Simulation summary

Crystal; Symmetry; Case; Method; Remark; Result; measured
Bi2Te2Se; -; 2D form, +3% equibiaxial in-plane strain; PBE; -; electron band mass 0.09 mₑ; -
orthorhombic Sn3HfO8; Pmmm, no. 47; -; PBEsol; -; "lattice parameter along the a axis 3.546 Å; cell length b 5.070 Å; lattice constant c 7.250 Å; crystallographic density Dx 8.441 g/cm3; average nearest-neighbor distance ⟨dNN⟩ 2.182 Å; shortest O–neighbor distance in the first coordination shell 2.181 Å"; -
VO2(B); -; biaxially strained by +1.6% in the (001) plane; HSEsol; -; maximum atom-resolved spin moment 0.802 μB; -
trigonal CdMgSSe; P3m1, no. 156; -; HSE06; -; theoretical bandgap energy 2.31 eV; -
tetragonal ZrGeO4; I-4m2, no. 119; biaxially strained by +3% in the (110) plane; r2SCAN; -; "strain energy 15.32 meV atom⁻¹; mean in-plane stress (negative in compression) 6.801 GPa"; -
Hf2Zr3VN6; P3m1; -; PET-OMAD-S (machine-learned potential); -; "c44 111.9 GPa; VRH Poisson's ratio 0.271; vL (polycrystal) 6.670 km s⁻¹; speed of sound (shear waves, polycrystal) 3.738 km s⁻¹; ΘD (elastic) 556.3 K"; -
hexagonal BN; P-6m2, no. 187; -; rev-vdW-DF2; doubtful: the k-points may have missed a band edge, or a crossing of bands; electron band mass 0.85 mₑ; -
monoclinic ordered In0.75Al0.25N; Cm, no. 8; -; RPBE; -; directionally averaged hole effective mass (harmonic mean) 0.167 mₑ; -
InGaAlSb3; P3m1; -; PBEsol+D3(BJ); doubtful: it includes the strain energy of another functional's geometry; formation energy per atom -0.01 eV/atom; -
tetragonal Zn2Sc; I4/mmm, no. 139; -; PBEsol; -; "c13 71.34 GPa; c33 125.7 GPa; c44 72.89 GPa; VRH Poisson's ratio 0.267; vL (polycrystal) 4.990 km s⁻¹; speed of sound (shear waves, polycrystal) 2.812 km s⁻¹"; -
SrCaO2; R-3m; at 2 GPa; PBE; -; frequency of the lowest Γ-point optical mode (negative values denote imaginary frequencies) 135.3 cm⁻¹; -
zinc-blende CdTe; F-43m; -4.5% uniaxial strain along [111]; PET-MAD-S 1.6 (machine-learned potential); without LO-TO splitting; highest-frequency Γ mode without LO–TO splitting 141 cm⁻¹; unstrained CdTe (F-43m): highest zone-centre phonon 141 cm⁻¹ (Raman scattering)